- WTi2 (001) surface (#12): r²SCAN (remark: on (001), O next to Ti, H to Ti and W) r2SCAN energy of H2O fragments coadsorbed on neighboring sites -3.48 eV
- Nb3O (R-3c), (10-14) surface: r²SCAN surface energy per unit area 2.09 J m-2
- CIF3 (#64): r2SCAN+rVV10 ρ 3.33 g/cm^3, formation energy ΔEcp relative to the most competing phases 191 meV atom⁻¹, cohesive energy per atom 3.70 eV/atom
- Pt2Co13 (#2): r²SCAN modulus of elasticity in shear 84 GPa, Young's modulus 223 GPa
- In2Te3O9 (#62): r²SCAN bulk modulus K 62 GPa
- AlFe8Sc3 (#160): r²SCAN modulus of elasticity in shear 70 GPa, Young's modulus 176 GPa
- ScTi2Rh2 (I4/mmm): r²SCAN E_f -0.61 eV/atom
- wurtzite ZnS (#186): r²SCAN volume 19.6 A^3/atom; vs lab value: volume 19.81 Å³/atom (diffraction)